{"compound": "RaIn4Se7", "space_group": "P31", "method": "HSE", "theoretical minimum vertical gap between the valence and conduction bands [eV]": 2.05}
{"compound": "CsNaY3(O2)F9", "space_group": "P1", "method": "HSE", "theoretical minimum vertical gap between the valence and conduction bands [eV]": 6.70}
{"compound": "MgBeSiS4", "space_group": "No. 82", "method": "HSE", "theoretical minimum vertical gap between the valence and conduction bands [eV]": 4.31}
{"compound": "matlockite-type NdOCl", "method": "HSE", "remark": "4f levels left out", "theoretical minimum vertical gap between the valence and conduction bands [eV]": 6.00, "theoretical electronic band gap Eg with SOC included [eV]": 5.95, "lab value": "NdOCl (P4/nmm): band gap = 4.57 eV (nanostructure)"}
{"compound": "alpha-Mg3As2", "method": "HSE", "theoretical minimum vertical gap between the valence and conduction bands [eV]": 2.04, "lab value": "band gap = 2.6 eV (cubic)"}
{"compound": "Cu2SiS3", "space_group": "No. 36", "method": "HSE", "theoretical minimum vertical gap between the valence and conduction bands [eV]": 2.73, "ρ_calc [g cm⁻³]": 3.89, "E_hull (compound itself excluded from the hull) [meV per atom]": -28, "lab value": "density = 3.81 g/cm³ (high-temperature form); Cu2SiS3 (Cc): band gap = 2.56 eV (powder)"}
{"compound": "GeSiN2", "space_group": "P3m1", "method": "r²SCAN+rVV10", "theoretical minimum vertical gap between the valence and conduction bands [eV]": 2.47}
{"compound": "LiAlSiS4", "space_group": "No. 62", "method": "HSE", "theoretical minimum vertical gap between the valence and conduction bands [eV]": 3.01}
{"compound": "ordered Sc2Se2.5S0.5", "space_group": "No. 12", "method": "HSE", "theoretical minimum vertical gap between the valence and conduction bands [eV]": 0.59, "theoretical electronic band gap Eg with SOC included [eV]": 0.40, "ρ_calc [g cm⁻³]": 4.24, "E_hull (compound itself excluded from the hull) [meV per atom]": 97}
{"compound": "TmMgAgSb2", "space_group": "No. 156", "method": "HSE", "remark": "4f levels left out", "theoretical minimum vertical gap between the valence and conduction bands [eV]": 1.43, "theoretical electronic band gap Eg with SOC included [eV]": 0.33}
{"compound": "AlN", "space_group": "No. 55", "method": "HSE", "theoretical minimum vertical gap between the valence and conduction bands [eV]": 5.46, "lab value": "AlN (F-43m): smallest direct gap = 5.93 eV (film, spectroscopic ellipsometry)"}
{"compound": "Tl3AsSe3", "space_group": "No. 160", "method": "HSE", "theoretical minimum vertical gap between the valence and conduction bands [eV]": 1.02, "lab value": "band gap = 1.3 eV"}
{"compound": "NbON", "space_group": "No. 29", "method": "HSE", "theoretical minimum vertical gap between the valence and conduction bands [eV]": 2.35, "lab value": "NbON (P21/c): band gap = 2.1 eV (film)"}
{"compound": "RbTlAl2O4", "space_group": "Pbca", "method": "HSE", "theoretical minimum vertical gap between the valence and conduction bands [eV]": 4.15}
{"compound": "Ag2PdPtS4", "space_group": "Pbam", "method": "r²SCAN", "theoretical minimum vertical gap between the valence and conduction bands [eV]": 0.83}
{"compound": "In2Ga3O6N", "space_group": "No. 160", "method": "HSE", "theoretical minimum vertical gap between the valence and conduction bands [eV]": 2.37, "theoretical electronic band gap Eg with SOC included [eV]": 2.36}